PET-MAD-S 1.6+D3(BJ) (machine-learned potential) gives a sheet of Hf2ZrS3Se3 (+1% uniaxial strain along a shortest lattice vector) an energy relative to the unstrained cell of 0.877 meV/atom and a uniaxial stress, positive in tension of 0.692 N/m.

When unstrained BaAl2Si2 (Pnma) is measured, the volume is 23.16 Å³/atom (298 K, diffraction). PBE predicts that BaAl2Si2 (#62) (-1.5% biaxial strain in the (001) plane) has a volume of 23 Å³ per atom.

In the lab, unstrained LaGaO3 (Pnma) shows a volume of 11.74 Å³/atom (diffraction). PBE+D3 gives LaGaO3 (#74) (-1.5% uniaxial strain along [001]) a volume of 12 Å³ per atom.

MACE-MPA-0 (machine-learned potential) predicts that SrCd4S5 (#166) (at 3 GPa) has a volume of 21 Å³ per atom.

PBE predicts that Ba2ZnMoO6 (Fm-3m) (at 4.5 GPa) has a volume of 13 Å³ per atom.

PBE+D3(BJ) gives TaPtS4 (#10) a density of states within about 0.2 eV of the Fermi level of 0.559 states/eV per atom.

PET-OMat-S (machine-learned potential) gives VNi3GeSi3 (Pm) a lowest optical phonon at the zone centre (negative if imaginary) of 111.8 cm⁻¹.

MACE-MPA-0 (machine-learned potential) predicts that ZrSiC2 (#156) has a lowest optical phonon at the zone centre (negative if imaginary) of -55.82 cm⁻¹.

PBE gives double perovskite MgBa2TeO6 a volume of 14 Å³ per atom.

rev-vdW-DF2 predicts that GaBNSb (#25) has a lattice constant a of 2.685 Å, a lattice constant b of 3.199 Å, a lattice constant c of 7.939 Å, a density of 5.267 g/cm³, a mean distance to the nearest neighbour of 1.922 Å and a shortest distance from Sb to its first shell of neighbours of 2.532 Å.

CHGNet 0.3.0 (machine-learned potential) gives CuAu-ordered GaAlN2 (P-4m2) a volume of 11 Å³ per atom.

PET-MAD-S 1.6 (machine-learned potential) predicts that Nb2W3 (#139) has an energy of formation of 0.0 eV per atom.

PBE predicts that AlNbO4 (#115) (remark: doubtful) has a mean electron mass of 0.72 electron masses.

PBE gives Li2ClBr (#166) (+2.25% shear strain between [1-100] and [0001]) a static permittivity of 18.

LDA gives La2Co3AuSi4 (#115) (remark: doubtful) a net moment of 0.2 μB per atom.

WC predicts that SiO2 (I-4m2) (-1.5% biaxial strain in the (100) plane) has a hole mass (harmonic mean over directions) of 1.880 m_e.

SCAN predicts that a sheet of Mo2S3Se (-1.5% uniaxial strain along a shortest lattice vector) (remark: doubtful) has a hole mass (harmonic mean over directions) of 0.567 m_e.

PBE+D3(BJ) predicts that In3NSb2 (#71) (at 4.5 GPa) has a volume of 21 Å³ per atom.

optB88-vdW predicts that a sheet of HfZrS2Se2 (+1% biaxial strain in its plane) (remark: doubtful) has an electron affinity of 5.3 eV.

revPBE predicts that Li2TaNbO6 (#148) (+0.5% uniaxial strain along [11-20]) (remark: doubtful) has a hole mass (harmonic mean over directions) of 1.756 m_e.

LDA gives Ca2AlTaO6 (#87) (at 16 GPa) a lattice constant a of 5.162 Å, a lattice constant c of 7.543 Å, a density of 6.346 g/cm³, a mean distance to the nearest neighbour of 1.941 Å, a shortest distance from O to its first shell of neighbours of 1.830 Å and a longest distance from O to its first shell of neighbours of 1.938 Å.

PBEsol predicts that TaNbRu5Pt (#25) has a volume of 14 Å³ per atom.

PBEsol gives Tl3BrI2 (P4/mmm) (remark: without LO-TO splitting) a top optical phonon of 98 cm⁻¹.

LDA predicts that PbMgSSe (P-6m2) has a mean electron mass of 0.36 electron masses.